Calculated properties

Q: What does DFT-LDA give for the (11-20) surface plane of hexagonal WN [P-6m2, hexagonal] (8.5 Å film)?
A: The density of states within about 0.2 eV of the Fermi energy is 0.545 states/eV per atom.

Q: What does PBE+D4 give for a neutral Ca vacancy in a sheet of Ca2CuO2Br2 (28-atom cell) (remark: doubtful)?
A: The density of states within about 0.4 eV of the Fermi energy is 0.247 states/eV per atom.

Task: estimate the GGA-PBEsol result for a neutral N vacancy defect (v_{N}) (site 1 of 4) in Ga3AlN4 (gallium aluminum nitride) [Pm, monoclinic] (32-atom cell) (remark: doubtful: the moment doesn't fit the electron count, so bands are partly filled on this k-mesh).
Answer: total magnetic moment per cell 0.703 μB and highest spin magnetic moment among all atomic sites 0.107 μB

Q: What does GGA-PBE give for the (110) surface of Fe3CoB2 [Fmm2] (5.4 Å film)?
A: The mean nearest-neighbour distance is 2.057 Å, the slab thickness between the outermost nuclei is 4.712 Å and the shortest interatomic contact is 1.971 Å.

Q: What does r²SCAN give for the (11-20) surface plane of Al2PAs [R3m, rhombohedral] (17.7 Å film)?
A: The IP is 5.75 eV.

Task: estimate the PBE+D3(BJ) result for the (10-10) surface plane of InBi intermetallic [P6_3/mmc, hexagonal] (7.2 Å film).
Answer: density of states within about 0.2 eV of the Fermi energy 0.513 states/eV per atom

Task: estimate the PBE+D3(BJ) result for Cu substituting for Mn (Cu_{Mn}) in MnCl2 (manganese chloride) [Ccce, orthorhombic] (1 in 8).
Answer: lattice parameter a 5.247 Å, b lattice parameter 5.263 Å, cell length c 10.65 Å, mean dopant-site bond length (CN = 4) 2.284 Å and volumetric strain based on volume per atom -1.640 %

Q: What does GGA-PBEsol give for a neutral Ta vacancy in a sheet of TaWSe4 (36-atom cell) (remark: doubtful)?
A: The density of states within about 0.4 eV of the Fermi energy is 0.501 states/eV per atom.

As measured, SnSe2 (P-3m1) has a smallest direct gap of 1.62 eV (optical measurement).
Task: estimate the HSE06@PBE result for 1T-SnSe2 [P-3m1].
Answer: calculated smallest valence-to-conduction band gap at the same k-point 1.463 eV

Task: estimate the LAK result for SnPbSi2 [P3m1].
Answer: atomic volume 30.0 Å³ per atom

Q: What does GGA-PBEsol give for the (11-20) surface of TaNbN [P3m1] (4.7 Å film)?
A: The surface formation energy is 2.90 J m-2.

Task: estimate the AM05 result for AgP2 (silver phosphide) [P2_1/c, monoclinic].
Answer: calculated E_gap 0.59 eV